First-principles data

## (100) orthorhombic ZnSiN2 surface, film thickness 13.1 Å
PBEsol results
ionization potential (IP): 5.61 eV

## (11-20) CuPt-ordered AlGaAs2 surface, film thickness 8.0 Å
RPBE+D3 results
ionization potential (IP): 4.98 eV

## MgSiAs2 (P3m1), (11-20) surface, 10.1 Å film
PBEsol+D3(BJ) results
ionization potential (IP): 4.71 eV

## BiSbSeTe2 (P2/m), sheet, 1 layer
MS2 results
ionization potential (IP): 5.16 eV

## RbO (Immm), (100) surface, 8.3 Å film
WC results
ionization potential (IP): 1.93 eV

## (11-20) Zn5Se2Te3 surface (R3m), film thickness 8.4 Å
PBEsol results
ionization potential (IP): 5.34 eV

## (100) rutile SnO2 surface, film thickness 9.7 Å
HSE06@PBE results
ionization potential (IP): 9.41 eV
measured: SnO2 (P42/mnm): ionisation energy = 8.6 eV

## wurtzite CdTe (P63mc), (10-10) surface, 7.9 Å film
PBEsol results
ionization potential (IP): 5.28 eV
measured: CdTe (F-43m): ionisation energy = 5.78 eV

## Ge2SSe (Pmc21), sheet, 2 ML
PBEsol results
remark: doubtful
ionization potential (IP): 4.78 eV
measured: Ge2SSe (alloy, Pnma): ionisation energy = 5.6 eV (XPS)

## Pb4TeSe3, sheet
PBEsol results
remark: doubtful
ionization potential (IP): 4.41 eV

## (010) GeSi2N4 surface (P21/m), film thickness 5.9 Å
HSE06@PBE results
ionization potential (IP): 7.07 eV

## zirconium oxide (ZrO2) (P42/nmc), (100) facet, film thickness 14.3 Å
PBEsol results
remark: doubtful: the cells may differ in a second way, such as a distortion that only some of them made, so their differences needn't come from the stated change
ionization potential (IP): 5.79 eV

## HfTiO4 (Pmma), (100) surface, 5.8 Å film
r2SCAN results
ionization potential (IP): 6.78 eV

## Li2ScBiS4 (C2/m), (010) surface, 5.7 Å film
LDA results
ionization potential (IP): 4.95 eV

## beta-Si3N4 (P63/m), (0001) surface, 4.4 Å film
PBEsol results
ionization potential (IP): 5.89 eV

## gallium aluminum nitride (Ga5AlN6) (P31m), (10-10) facet, film thickness 14.3 Å
r2SCAN results
ionization potential (IP): 6.11 eV

## ZrS2 (P21/c), (001) surface, 12.4 Å film
PBE results
ionization potential (IP): 5.31 eV
measured: ZrS2 (P-3m1): ionisation energy = 6.9 eV (single crystal, (001) face, photoemission threshold)

## (010) Pb3Se2Te surface (C2/c), film thickness 19.8 Å
r2SCAN results
ionization potential (IP): 4.78 eV

## BaLa2HfO6 (P21/c), (001) surface, 17.4 Å film
PBEsol results
ionization potential (IP): 4.01 eV

## gamma-SnF2 (P41212), (101) surface, 8.6 Å film
PBEsol results
ionization potential (IP): 5.89 eV

## cadmium zinc sulfide (CdZnS2) (P63mc), (10-10) facet, film thickness 10.4 Å
PBE results
ionization potential (IP): 5.67 eV

## (010) AuAlAsBr surface (Cc), film thickness 9.1 Å
r²SCAN+D4 results
ionization potential (IP): 5.50 eV

## diamond (C), (111) facet, 6.2 Å film with H-terminated surfaces
PBE results
ionization potential (IP): 3.86 eV

## hafnium zirconium sulfide (Hf2ZrS6) (C2/m), sheet, 1L nanosheet
HSE06@PBE results
ionization potential (IP): 6.91 eV